MACE-MPA-0 (machine-learned potential) gives CdZn$_{2}$Sn in F$\bar{4}$3m, #216 (remark: without LO-TO splitting) a maximum zone-center phonon frequency (no LO-TO splitting) of 94 cm⁻¹. PET-OMAD-S+D3(BJ) (machine-learned potential) predicts that 3R-tungsten disulphide (remark: without LO-TO splitting) has a maximum zone-center phonon frequency (no LO-TO splitting) of 432 cm⁻¹. As measured, WS2 (P63/mmc) has a highest zone-centre phonon of 438.3 cm⁻¹ (powder, 300 K, infrared reflectance). GFN1-xTB (tight binding) gives Ge$_{5}$Si in Imm2, #44 (-0.5% biaxial strain in the (001) plane) (remark: without LO-TO splitting) a maximum zone-center phonon frequency (no LO-TO splitting) of 315 cm⁻¹. MACE-MPA-0 (machine-learned potential) predicts that MoAg in Pm$\bar{3}$m, #221 (remark: without LO-TO splitting) has a maximum zone-center phonon frequency (no LO-TO splitting) of 175 cm⁻¹. GFN1-xTB (tight binding) gives Ge3Si5 in Amm2 (remark: without LO-TO splitting) a maximum zone-center phonon frequency (no LO-TO splitting) of 435 cm⁻¹. DFT (LDA) predicts that SnSi2Ge3 in P3m1 (remark: without LO-TO splitting) has a maximum zone-center phonon frequency (no LO-TO splitting) of 394 cm⁻¹. DFT (LDA) predicts that Pb$_{2}$HgSe$_{3}$ in Immm, #71 (remark: without LO-TO splitting) has a maximum zone-center phonon frequency (no LO-TO splitting) of 145 cm⁻¹. DFT-PBEsol gives Zn$_{2}$InAlO$_{5}$ in P6$_{3}$/mmc, #194 (+2% biaxial strain in the (0001) plane, other dimensions held) (remark: without LO-TO splitting) a maximum zone-center phonon frequency (no LO-TO splitting) of 706 cm⁻¹. PET-MAD-S 1.6 (machine-learned potential) predicts that Tl$_{2}$HgBiF$_{6}$ in Fm$\bar{3}$m, #225 (remark: without LO-TO splitting) has a maximum zone-center phonon frequency (no LO-TO splitting) of 454 cm⁻¹. DFT-PBEsol predicts that CuAu-ordered GaInP$_{2}$ (+1.6% biaxial strain in the (001) plane) (remark: without LO-TO splitting) has a maximum zone-center phonon frequency (no LO-TO splitting) of 327 cm⁻¹. As measured, unstrained GaInP2 (alloy, F-43m) has a highest zone-centre phonon of 372 cm⁻¹ (infrared transmission). MACE-MPA-0 (machine-learned potential) gives Mg$_{2}$TiSiO$_{6}$ in R3, #146 (remark: without LO-TO splitting) a maximum zone-center phonon frequency (no LO-TO splitting) of 718 cm⁻¹. PET-OMat-S+D3(BJ) (machine-learned potential) predicts that YSc2InN4 in Pmm2 (remark: without LO-TO splitting) has a maximum zone-center phonon frequency (no LO-TO splitting) of 594 cm⁻¹. DFT-PBE gives Ga$_{2}$AlPAs$_{2}$ in P3m1, #156 (+0.5% biaxial strain in the (0001) plane) (remark: without LO-TO splitting) a maximum zone-center phonon frequency (no LO-TO splitting) of 413 cm⁻¹. MACE-MPA-0 (machine-learned potential) gives IrNi3Si8 in R-3m (remark: without LO-TO splitting) a maximum zone-center phonon frequency (no LO-TO splitting) of 333 cm⁻¹. r2SCAN+D3(BJ) predicts that BN (boron nitride) in F$\bar{4}$3m, #216 (at 3 GPa) (remark: without LO-TO splitting) has a maximum zone-center phonon frequency (no LO-TO splitting) of 1062 cm⁻¹. Experimentally, BN (zinc blende (cubic), F-43m) at ambient pressure has a highest zone-centre phonon of 1056 cm⁻¹ (Raman scattering). DFT-PBE gives WAl in P$\bar{6}$m2, #187 (remark: without LO-TO splitting) a maximum zone-center phonon frequency (no LO-TO splitting) of 365 cm⁻¹. PET-OMAD-S+D3(BJ) (machine-learned potential) gives 1T-hafnium diselenide in P$\bar{3}$m1, #164 (remark: without LO-TO splitting) a maximum zone-center phonon frequency (no LO-TO splitting) of 224 cm⁻¹. PET-OMat-S (machine-learned potential) gives Fe$_{2}$CoSi in P4/mmm, #123 (remark: without LO-TO splitting) a maximum zone-center phonon frequency (no LO-TO splitting) of 349 cm⁻¹. DFT-PBEsol predicts that Sn$_{3}$SSe$_{2}$ in P$\bar{3}$m1, #164 (remark: without LO-TO splitting) has a maximum zone-center phonon frequency (no LO-TO splitting) of 200 cm⁻¹. MACE-MPA-0 (machine-learned potential) gives GeTiCSn in Pmm2, #25 (remark: doubtful: it relaxed to a cell whose proportions differ from the given one's by over 8%; without LO-TO splitting) a maximum zone-center phonon frequency (no LO-TO splitting) of 547 cm⁻¹. DFT-PBEsol predicts that hexagonal indium(III) nitride (remark: without LO-TO splitting) has a maximum zone-center phonon frequency (no LO-TO splitting) of 562 cm⁻¹. Experimentally, InN (F-43m) has a highest zone-centre phonon of 457 cm⁻¹ (film, Raman scattering). DFT-PBEsol predicts that LiHg$_{3}$O$_{2}$ in R$\bar{3}$m, #166 (remark: without LO-TO splitting) has a maximum zone-center phonon frequency (no LO-TO splitting) of 713 cm⁻¹. PET-OMat-S (machine-learned potential) gives Pd$_{2}$Si (palladium silicide) in Fm$\bar{3}$m, #225 (+1% biaxial strain in the (001) plane) (remark: without LO-TO splitting) a maximum zone-center phonon frequency (no LO-TO splitting) of 303 cm⁻¹. DFT (LDA) predicts that CuPt-ordered InGaSb$_{2}$ (at 2 GPa) (remark: without LO-TO splitting) has a maximum zone-center phonon frequency (no LO-TO splitting) of 227 cm⁻¹.